C16H18N4O4 (P-1): theory against experiment

Volume: calculated: r2SCAN+rVV10 8.8 Å³/atom | lab: 9.36 Å³/atom (120 K, diffraction)